## ordered PbTe$_{0.25}$S$_{0.75}$ (Pm-3m, No. 221)
PBEsol results
formation energy: -0.4 eV per atom

## zinc-blende BP (F-43m, No. 216)
PBEsol results
lattice constant a: 4.527 Å
density: 2.990 g/cm³
mean distance to the nearest neighbour: 1.960 Å
mean distance from B to its 4 nearest neighbours: 1.960 Å
measured: a = 4.538 Å, density = 2.9 g/cm³

## MoSiC$_{2}$ (P6$_{3}$mc, No. 186), neutral carbon on the silicon site (C$_{\mathrm{Si}}$), 32-atom supercell
LDA results
density of states within about 0.4 eV of the Fermi level: 0.526 states/eV per atom

## SnBiSbTe4 (P21/m)
HSE06@PBE results
remark: doubtful: the step to a band edge, which was taken from another method's bands, may not hold here
calculated smallest direct gap: 0.518 eV

## Mg4HfZrO8 (C2/m)
PBEsol results
calculated widest gap near the Fermi level: 4.037 eV
calculated gap between filled and empty levels: 4.037 eV

## CeRu₂Si₂(100) surface (I4/mmm, tetragonal), film thickness 4.2 Å
PBEsol results
work function: 4.5 eV

## Mg2CdZnO4 (P3m1)
PBE results
lattice constant a: 3.362 Å
lattice constant c: 10.91 Å
density: 4.514 g/cm³
mean distance to the nearest neighbour: 2.013 Å
shortest distance between two atoms: 1.980 Å

## D019 Sc$_{3}$In, lead on the indium site (Pb$_{\mathrm{In}}$), Pb doping level: 25%
r2SCAN results
remark: doubtful
density of states within about 0.4 eV of the Fermi level: 1.346 states/eV per atom

## Ge3Si3N8 (Pm), C substituting for N (site 4 of 8), 1 in 16
r2SCAN results
net spin moment of the cell: 0.999 μB
largest spin moment on one atom: 0.420 μB

## Sc$_{3}$Al(1 1 1) slab (Pm-3m, No. 221), 5.1-Å-thick slab
LDA results
remark: doubtful: it includes the strain energy of another functional's geometry
surface energy: 1.4 J/m²

## GaBP2 (R3m)
r2SCAN results
hole mass (harmonic mean over directions): 0.259 m_e

## ordered NiGe$_{0.5}$Si$_{0.5}$(1 1 0) slab (Pmm2, No. 25), 4.5-Å-thick slab
PBEsol results
surface energy: 1.1 J/m²

## Ga$_{2}$AlAs$_{3}$ (P1, No. 1), silicon on the aluminum site (Si$_{\mathrm{Al}}$) (site 1 of 2), on 1 of 4 sublattice sites
optB88-vdW results
remark: doubtful: it includes the strain energy of another functional's geometry
substitution energy: 1.8 eV

## β-TaNO(0 0 1) slab (P2$_{1}$/c, No. 14), 10.3-Å-thick slab
PBE results
surface energy: 1.6 J/m²

## BN (P-6m2, No. 187), isolated sheet, layer number N = 1
r²SCAN+rVV10 results
electron affinity: 0.9 eV
measured: BN (cubic, F-43m): electron affinity = -0.3 eV

## zinc-blende AlAs
PBE results
volume: 24 Å³ per atom
measured: volume = 22.67 Å³/atom (diffraction)

## Nb$_{4}$NiSn (P4/mcc, No. 124)
BLYP results
formation energy: 0.1 eV per atom

## SnSe$_{2}$, neutral tin on the selenium site (Sn$_{\mathrm{Se}}$) in a sheet, in-plane biaxial strain ε = +0.5%, 36-atom cell, Se-rich limit
PBE+D3(BJ) results
remark: doubtful: it includes the strain energy of another functional's geometry
formation energy: 1.8 eV

## NaLaZr$_{2}$O$_{6}$ (Imm2, No. 44)
PBE results
remark: doubtful: it includes the strain energy of another functional's geometry
formation energy: -3.2 eV per atom

## ordered Sn$_{0.875}$Si$_{0.125}$ (P-43m, No. 215), neutral vacancy on the silicon sublattice (V$_{\mathrm{Si}}$), 32-atom supercell
PBE results
mean outward shift of the defect site's first shell of neighbours: -0.515 Å
largest shift of a host atom: 0.515 Å

## Pt4Pd (C2/m), (100) surface, 12.0 Å film
EAM (force field) results
surface energy: 2.3 J/m²

## In$_{2}$GaAlO$_{6}$ (R3, No. 146)
PBE+D3(BJ) results
calculated band gap: 2.2 eV

## In$_{4}$GaSb$_{3}$As$_{2}$ (Cm, No. 8)
PBEsol results
energy of mixing from In4GaSb5 and In4GaAs5 in the Imm2 structure: 9.823 meV/atom

## ordered SiAs$_{0.5}$P$_{0.5}$ (Cm, No. 8), isolated sheet, 2 ML
HSE06@PBE results
remark: doubtful
ionization potential: 5.5 eV